Computed values

Compound  Symmetry  System  Method  Remark  Result  measured
MnCoGa  I4mm  -  r²SCAN  -  largest atomic moment 3.55 μB; magnetisation 1.52 T; size of the spin polarisation at Fermi level 100 %; lead of parallel spins over the best other order 51 meV per magnetic atom  -
BaPbCl<sub>2</sub>F<sub>2</sub>  P4/nmm  -  r²SCAN+rVV10  -  volume 21 Å³/atom  -
CuAu-I ordered InGaAs2  P-4m2  -  G0W0 with the Wannier-Mott model (from r²SCAN)  with the binding by the Wannier-Mott model  computed optical gap by G0W0 and the Bethe-Salpeter equation 0.65 eV; energy of the lowest direct exciton by G0W0 and the Bethe-Salpeter equation 0.65 eV  Ga0.5In0.5As (alloy): band gap = 0.8 eV (polycrystal, 100 K, direct, n = 5e16 to 2.5e18 cm-3, photoconductivity)
RbLaS4(111)  P4/nbm, no. 125  -  r²SCAN  -  surface energy 0.4 J/m2  -
PtSnS  P2<sub>1</sub>3  -  r²SCAN  -  density 9.80 g/cm³; energy above competing phases -97 meV/atom; cohesive energy 4.59 eV/atom  PtSnS (orthorhombic): density = 10.06 g/cm³ (X-ray density)
Sr2ZnS3  Pnma  -  AMSET (on r²SCAN's bands)  -  mobility of electrons in the photodiode 34.1 cm²/(V s); mobility of holes in the photodiode 6.6 cm²/(V s)  -
Sc<sub>6</sub>SbS<sub>5</sub>  C2/m  -  r²SCAN  -  net magnetic moment 0.0 μB/atom  -
Ba3Sb2S7  C2/c  -  r²SCAN+rVV10  -  formation energy -1.5 eV/atom  -
Hf2ZrN4  Cmcm  -  AMSET without the carriers' screening of phonons (r²SCAN's bands fitted to HSE06's, with spin-orbit coupling)  -  mobility of electrons at 600 K by AMSET 29 cm²/(V s); peak power factor with electrons at 600 K by AMSET 6.9 μW/(cm K²); Seebeck coefficient with 10¹⁹ electrons per cm³ at 600 K by AMSET -302 μV/K; peak figure of merit with electrons at 600 K for an assumed lattice 0.31; mobility of electrons at 600 K by AMSET along the second-best axis 23 cm²/(V s); rate at which polar phonons scatter electrons in the pure crystal at 600 K 114.0 per ps  -
Mg<sub>2</sub>Nb<sub>2</sub>O<sub>7</sub>  C2/m  -  PBEsol, harmonic  -  lowest optical phonon at Γ (negative if imaginary) by PBEsol 37 cm⁻¹; highest phonon at Γ without the LO shift by PBEsol 909 cm⁻¹; lowest phonon among the waves that double the cell (negative if imaginary) by PBEsol 25 cm⁻¹; most imaginary phonon (negative, or 0 if there is none) by PBEsol 0 cm⁻¹; top of the phonon spectrum by PBEsol 994 cm⁻¹; mean phonon frequency by PBEsol 364 cm⁻¹  -
Nb2RuB2  P4/mnc  -  PBEsol  -  density 8.79 g/cm³; energy above competing phases 31 meV/atom; states at Fermi level 0.58 per eV per atom  -
TiAuAl  P6<sub>3</sub>/mmc  -  r²SCAN  -  largest atomic moment 0.81 μB; magnetisation 0.00 T; size of the spin polarisation at Fermi level 0.00 %; lead of parallel spins over the best other order -13 meV per magnetic atom  -
tricalcium aluminate  R-3m  -  r²SCAN+rVV10 with independent particles and HSE06's gap, where absorption reaches 1 per μm  by direct transitions alone, 0.58 eV above the indirect gap  photon energy at which absorption reaches 1 per μm 5.29 eV  -
La<sub>3</sub>In<sub>5</sub>O<sub>12</sub>  Ia-3d  -  r²SCAN  -  electronic permittivity by r2SCAN 4.21  -
SrI4  P-1  -  r²SCAN  -  density 4.38 g/cm³; cohesive energy 2.53 eV/atom  -
Cd2AuGaSe4  Cm  -  HSE06  -  complexity factor of the electrons in HSE06 1.2; electron mass in HSE06, in the lightest direction 0.05 mₑ; electron mass in HSE06, in the heaviest direction 0.31 mₑ; least vertical distance from the electrons' band to the next, near its edge, in HSE06 1.59 eV; assured complexity factor of the electrons in HSE06 1.2; assured density-of-states mass of the electrons in HSE06 0.11 mₑ  -
HfNiAu  P-6m2  -  r²SCAN  -  computed band gap 0.0 eV  -
Tc2Co  Cmcm  (111) surface  r²SCAN  -  work function 4.4 eV  -
calcium-ferrite-type CaGa<sub>2</sub>O<sub>4</sub>  Pnma  -  r²SCAN0  -  net magnetic moment 0.0 μB/atom  -
Ti2WIn  P4/mmm  -  Eliashberg theory (on r²SCAN's linear response, with PBEsol's spin-orbit correction)  -  Sommerfeld coefficient γ in r2SCAN, with any correction for spin-orbit coupling 8.95 mJ/(mol K²); superconducting temperature by anisotropic Eliashberg theory in r2SCAN, with any correction for spin-orbit coupling 1.1 K; electron-phonon coupling λ 0.44; superconducting temperature by isotropic Eliashberg theory in r2SCAN, with any correction for spin-orbit coupling 0.7 K; London penetration depth without defects in r2SCAN, with any correction for spin-orbit coupling 64 nm; coherence length without defects in r2SCAN, with any correction for spin-orbit coupling 531 nm  -
ThCu4Al8  I4/mmm  -  r²SCAN  -  bulk modulus 115 GPa  -
Ta<sub>3</sub>Nb<sub>7</sub>(510) slab  C2/m  -  r²SCAN  -  work function 4.7 eV  -
BaCdPF  P4/nmm  -  r²SCAN  -  density 5.48 g/cm³; energy above competing phases -8 meV/atom  -
Ca<sub>3</sub>MgSe<sub>4</sub>(110) slab  Pm-3m  -  r²SCAN+rVV10  -  surface energy 0.8 J/m2  -
LaScCd  P4/nmm  -  r²SCAN  -  formation energy -0.2 eV/atom  -
MnFe2O4  Imma  -  r²SCAN+U  -  net magnetic moment 0.7 μB/atom  MnFe2O4 (spinel, Fd-3m): saturation moment per atom = 0.657 μB
LiMnCl<sub>3</sub>  C2/m  -  r²SCAN+U+rVV10  -  shear modulus 18 GPa; Young's modulus 44 GPa  -
lead metagermanate  R-3  -  G₀W₀@r²SCAN  -  computed excess of the least direct gap over the band gap by G0W0, before the exciton 0.19 eV  -
Gd3ScO6  Cmc21  -  r²SCAN  the magnetic order is undecided  largest atomic moment 6.86 μB; magnetisation 0.00 T; lead of parallel spins over the best other order -4 meV per magnetic atom  -
magnesium niobate  Pbcn  -  HSE06  -  computed least direct gap 5.30 eV; computed band gap with spin-orbit coupling 5.30 eV; density 5.00 g/cm³; energy above competing phases -43 meV/atom  optical gap = 4.2 eV (single crystal, 15 K, optical absorption edge), density = 5.04 g/cm³ (columbite)
MnFeSi<sub>2</sub>  P2<sub>1</sub>  -  r²SCAN  -  density 6.10 g/cm³; energy above competing phases 40 meV/atom; cohesive energy 4.60 eV/atom; states at Fermi level 0.50 per eV per atom  -
Ca2HgZnS4  I-42m  (110) surface  r²SCAN+rVV10  -  surface energy 0.6 J/m2  -